crystal  symmetry  case  experimental value  theory  remark  result
ordered W0.4Mo0.6  C2/m  -  -  GGA-PBE  -  mean density of states in a window of roughly ±0.4 eV centred on E_F 0.574 states/eV per atom
tetragonal rutile VO2(001) slab  -  7.1 Å thick film  -  PET-OMat-S (machine-learned potential)  -  specific surface energy 1.52 J/m^2
HfBiZn  P4/mmm  (110) surface, 6.8 Å film  -  GGA-PBE  doubtful: the cells may differ in a second way, such as a distortion that only some of them made, so their differences needn't come from the stated change  mean density of states in a window of roughly ±0.2 eV centred on E_F 0.447 states/eV per atom
cubic NbC  -  -  volume 11.16 Å³/atom (diffraction)  r²SCAN  -  volume 11.3 Å^3/atom